formula, symmetry, experimental value, functional, bulk modulus B0 [GPa]
ZrHf₃O, C2/m, -, r²SCAN, 140
Ca2TiO4, Fd-3m, -, r²SCAN, 133
WB₄ (tungsten tetraboride), P6₃/mmc, "WB4 (hexagonal hP10, P63/mmc): bulk modulus = 262.5 GPa (single crystal, 295 K, single-crystal X-ray diffraction under pressure to 54 GPa)", r²SCAN, 305
Ba2NiWO6, Fm-3m, -, r²SCAN, 145
CoTa₂, I4/mcm, -, r2SCAN+rVV10, 242
B33 NiHf, Cmcm, -, r²SCAN, 162
HgLiAsO₄, Cmcm, -, r²SCAN, 87
hexagonal lithium cadmium borate, -, -, r²SCAN, 97
BiZr, Fm-3m, -, r2SCAN+rVV10, 89
Ni₂LaSi, R-3m, -, r²SCAN, 109
Bi₂SrO₆, P-31m, -, r²SCAN, 83
AgCu7P8N16, I-4, -, GGA-PBEsol, 220
NbMn3Pd12, P4/mmm, -, r²SCAN, 172
Sc₃SiTe₂, C2/m, -, r²SCAN, 70
Zr2MoPd, Fm-3m, -, r²SCAN, 159
Bi₃TeS₆, P2₁/m, -, r2SCAN+rVV10, 32